DFT results

At the DFT-PBEsol level, anatase-type ZrO₂ (I4₁/amd) shows a mean atomic volume of 14.2 Å³/atom. In the lab, ZrO2 (P21/c) shows a volume of 11.72 Å³/atom (diffraction).
At the TASK level, orthorhombic PbNb₃C (Cmcm) shows an average DOS within approximately ±0.2 eV of the Fermi level of 0.514 states/eV per atom.
According to DFT-PBEsol, tetragonal Ni₄Ag₃Si (P4/mmm) (P = 9 GPa) has a mean atomic volume of 12.2 Å³/atom.
According to LAK, trigonal Si₃GeSn₂ (P3m1) (-2% equibiaxial strain in (0001)) has an average DOS within approximately ±0.4 eV of the Fermi level of 0.141 states/eV per atom.
At the DFT-HSE06 level, rhombohedral Ni₂PtGe₄ (R3̄m) shows a B0 of 143 GPa.
At the r2SCAN+D3(BJ) level, trigonal VHf₂S₂Se₄ (P3̄m1) ([0001] axis strained uniaxially by +1.6%) shows a total magnetic moment per atom of 0.12 μB/atom.
According to HSE03, tetragonal Nb₂ScLuSi₂ (P4mm) has an average DOS within approximately ±0.4 eV of the Fermi level of 0.668 states/eV per atom.
According to rev-vdW-DF2, MnSnS3 (P21/m) (spins alternating (010) planes) has a mean atomic volume of 23.0 Å³/atom.
At the HSE06+D3 level, tetragonal CS₂ (P4₂/mnm) (remark: doubtful) shows a directionally averaged hole effective mass (harmonic mean) of 1.118 m_0.
At the DFT-HSE06 level, monoclinic CrPd₂Te₄ (C2/m) (parallel spins) shows a calculated energy band gap of 0.00 eV.
According to DFT-PBEsol, orthorhombic CdMgSTe (Amm2) has an average DOS within approximately ±0.2 eV of the Fermi level of 0.148 states/eV per atom.
At the SG4 level, tetragonal Cd₃Pb₂SeTe₄ (I4mm) shows a calculated energy band gap of 0.00 eV.
According to DFT-PBEsol, tetragonal Cu₂Co₂MoTa₃ (P4mm) has an average DOS within approximately ±0.2 eV of the Fermi level of 0.924 states/eV per atom, a spin polarization near the Fermi level of -6.86 % and a largest atomic spin magnetic moment of 0.314 Bohr magnetons.
At the DFT-r2SCAN level, tetragonal Tl₂Ni₂PtIrTi₂ (P4̄m2) shows an average DOS within approximately ±0.2 eV of the Fermi level of 0.823 states/eV per atom.
According to DFT-HSE06, monoclinic Ti₂TaHfO₈ (C2/m) (+1.5% equibiaxial strain in (001)) has a total magnetic moment per atom of 0.08 μB/atom.
According to r2SCAN+rVV10, KNaMnCl6 (P312) (remark: doubtful) has an average electron effective mass of 3.27 m_0.
According to PET-OMat-S (machine-learned potential), tetragonal Ni₂CeP₂ (I4/mmm) (+1.6% (100) biaxial strain, out-of-plane dimension fixed) has an energy relative to the unstrained structure of 6.535 meV/atom and a half-trace of the in-plane stress tensor (compression negative) of 4.310 GPa.
At the DFT-PBEsol level, orthorhombic Al₅Sr₄Si (Amm2) shows an E_form of -0.25 eV atom⁻¹.
According to HSE06+D3, rhombohedral CS₁₄ (R3̄m) (P = 1 GPa) has a mean atomic volume of 24.9 Å³/atom. As measured, CS14 (R-3m) at ambient pressure has a volume of 25.30 Å³/atom (diffraction).
At the r2SCAN+SOC level, Pt5Cu (P-62m) (+1.8% shear strain between [0001] and [1-100]) shows an average DOS within approximately ±0.2 eV of the Fermi level of 1.472 states/eV per atom.
According to rVV10, tetragonal CrV₈ (I4/mmm) has an average DOS within approximately ±0.2 eV of the Fermi level of 1.632 states/eV per atom.
At the DFT-r2SCAN level, monoclinic CoGe₂ (C2/m) shows an E_form of 0.03 eV atom⁻¹.
At the DFT-PBEsol level, tetragonal GaAlCo₄Nb₂ (P4/mmm) (ordered P4/mmm structure with 100% unlike-atom pairs) shows an average DOS within approximately ±0.4 eV of the Fermi level of 0.519 states/eV per atom, a spin polarization near the Fermi level of 12.69 % and a largest atomic spin magnetic moment of 0.994 Bohr magnetons.
According to MACE-MPA-0 (machine-learned potential), hexagonal Ga₂Cu₂ZrHf (P6̄m2) ([0001] axis strained uniaxially by -0.5%) has an energy relative to the unstrained structure of 0.136 meV/atom and a uniaxial stress (tension positive) of -0.525 GPa.
At the DFT-PBEsol level, A15 Nb₃Si (Pm3̄n) shows a calculated energy band gap of 0.00 eV. Experiment gives it a band gap of 0 eV (a metal, no gap).
At the DFT-PBEsol level, monoclinic CdSbSe₂Cl (C2/m) (at the lattice parameters of CdSbS₂Cl) shows a B0 of 62 GPa.
According to r2SCAN+rVV10, triclinic C₄H₅BrClN₃ (P1̄) has a mean atomic volume of 11.6 Å³/atom. Measurements on it find a volume of 11.97 Å³/atom (158 K, diffraction).
According to DFT-PBEsol, orthorhombic BaSiBi₂ (Cmcm) has an E_form of -0.29 eV atom⁻¹.
According to PET-OMAD-S (machine-learned potential), rhombohedral Ti₄C₃Pb (R3̄m) has a stiffness matrix element C44 of 58.13 GPa, a polycrystalline Poisson's ratio ν (Hill average) of 0.272, a vL (polycrystal) of 6.162 km/s, a vt (polycrystal) of 3.451 km/s and a ΘD (elastic) of 491.5 K.
According to DFT-PBEsol, orthorhombic Ni₄SrBa₃O₈ (Imm2) (remark: doubtful: the gap is so narrow that the bands may be inverted) has an average electron effective mass of 1.86 m_0.
At the PBEsol+D3 level, tetragonal GaIn₂P₂As (I4mm) shows an average DOS within approximately ±0.2 eV of the Fermi level of 0.526 states/eV per atom.
At the DFT-r2SCAN level, Mn4GeC2As (P-6m2) (remark: doubtful) shows a mean atomic volume of 11.4 Å³/atom.